{"compound": "Ag₂ICl", "space_group": "P4/mmm", "method": "PET-OMAD-S (machine-learned potential)", "volume per atom [Å³ per atom]": 23.8}
{"compound": "VHf₂CN₂", "space_group": "Cm", "system": "with the lattice vectors of Nb₂VCN₂", "method": "DFT (PBEsol)", "DOS near E_F (about ±0.2 eV) [states/eV per atom]": 0.667, "directionally averaged bare plasma frequency [eV]": 2.841, "direction-averaged resistivity scaling figure of merit (ρ_0λ) [10⁻¹⁶ Ω m²]": 13.22}
{"compound": "SnAlNaTe₄", "space_group": "I4̄", "method": "MS1", "volume per atom [Å³ per atom]": 38.3}
{"compound": "GaV₂C", "space_group": "R3m", "system": "with the lattice vectors of Ta₂GaC", "method": "vdW-DF2", "DOS near E_F (about ±0.2 eV) [states/eV per atom]": 0.907, "Fermi-surface average of v_F [10⁵ m/s]": 2.036}
{"compound": "nickel metasilicate (NiSiO₃)", "space_group": "R3c", "method": "DFT (LDA)", "remark": "doubtful: it includes the strain energy of another functional's geometry", "enthalpy of formation [eV/atom]": -2.10}
{"compound": "CuSCO₃F₃", "space_group": "R3̄", "method": "rVV10", "enthalpy of formation [eV/atom]": -1.22}
{"compound": "Cd₃Se₂Te", "space_group": "P3m1", "method": "hybrid DFT (HSE06)", "volume per atom [Å³ per atom]": 31.0}
{"compound": "SnIrBaO₆", "space_group": "P312", "system": "with the lattice vectors of BaIrGeO₆", "method": "mBEEF", "DOS near E_F (about ±0.2 eV) [states/eV per atom]": 0.181, "spin polarization ratio near the Fermi energy [%]": 83.66, "highest spin moment of any atom [μ_B]": 1.498}
{"compound": "LiO₈", "space_group": "Cm", "system": "+3% [010]/[100] shear strain", "method": "DFT (PBEsol)", "lowest q = 0 optical phonon frequency ν_opt (minus sign if imaginary) [1/cm]": 31.66}
{"compound": "SrPdCd4", "space_group": "P-6m2", "system": "on the lattice of SrPdAg4", "method": "HISS+SOC", "calculated energy band gap [eV]": 0.00}
{"compound": "B2NP", "space_group": "Pmn21", "system": "at 9 GPa", "method": "DFT (r2SCAN)", "calculated energy band gap [eV]": 0.47}
{"compound": "Cd₃HgS₃Te", "space_group": "R3m", "method": "SevenNet-l3i5 (machine-learned potential)", "lowest q = 0 optical phonon frequency ν_opt (minus sign if imaginary) [1/cm]": 21.34}
{"compound": "Sn₂ZrS₅Se", "space_group": "P3m1", "system": "ε_biax = +0.8% in the (0001) plane", "method": "r2SCAN+D3(BJ)", "strain perpendicular to the (0001) plane [%]": -0.529}
{"compound": "Au₂TlSb", "space_group": "R3̄m", "method": "DFT (PBEsol)", "elastic stiffness c13 [GPa]": 63.47, "elastic stiffness c33 [GPa]": 67.36, "elastic stiffness c44 [GPa]": 25.10, "ν_H": 0.421, "polycrystalline longitudinal sound velocity [km/s]": 2.550, "polycrystalline shear wave velocity [km/s]": 0.940}
{"compound": "AlCuNiZr", "space_group": "F4̄3m", "method": "HLE17", "DOS near E_F (about ±0.2 eV) [states/eV per atom]": 0.390, "Fermi-surface average of v_F [10⁵ m/s]": 3.766}
{"compound": "VAgBeO₄", "space_group": "I4̄", "method": "SevenNet-l3i5 (machine-learned potential)", "lowest q = 0 optical phonon frequency ν_opt (minus sign if imaginary) [1/cm]": 59.84}
{"compound": "Ga₂SSe₂", "space_group": "Imm2", "method": "DD-RSH-CAM", "calculated energy band gap [eV]": 2.72}
{"compound": "In₅GaN₂Bi₄", "space_group": "C2", "method": "rVV10", "remark": "doubtful", "DOS near E_F (about ±0.4 eV) [states/eV per atom]": 0.394}
{"compound": "zircon-type yttrium orthovanadate", "system": "uniaxial strain ∥ [001]: +0.5%", "experiment": "unstrained YVO4 (zircon, I41/amd): band gap = 3.8 eV (single crystal, optical absorption and reflectance)", "method": "mBJ", "calculated lowest direct bandgap [eV]": 3.807}
{"compound": "Nb2CN", "space_group": "P63/mmc", "method": "PBEsol+DMFT", "maximum long-time d-shell magnetic moment in the paramagnetic phase [μ_B]": 0.076, "max. instantaneous d moment [μ_B]": 1.641, "quasiparticle mass enhancement factor m*/m_b": 1.083}
{"compound": "InGa2AlO6", "space_group": "R-3", "system": "-0.75% biaxial strain in the (0001) plane", "method": "hybrid DFT (HSE06)", "calculated lowest direct bandgap [eV]": 4.835}
{"compound": "GaZn₃AlSe₆", "space_group": "R3m", "method": "r2SCAN+D3(BJ)", "lowest q = 0 optical phonon frequency ν_opt (minus sign if imaginary) [1/cm]": 28.43}
{"compound": "WO3", "space_group": "P-421m", "system": "-2.25% biaxial strain in the (100) plane, other dimensions held", "method": "hybrid DFT (HSE06)", "mean distance to the closest neighbouring atom [angstrom]": 1.803, "min. O–1NN distance [angstrom]": 1.753, "longest O bond length in the first coordination shell [angstrom]": 2.090}
{"compound": "AgAuTiMg", "space_group": "F4̄3m", "method": "rVV10", "remark": "without LO-TO splitting", "ω_max(Γ) [1/cm]": 243}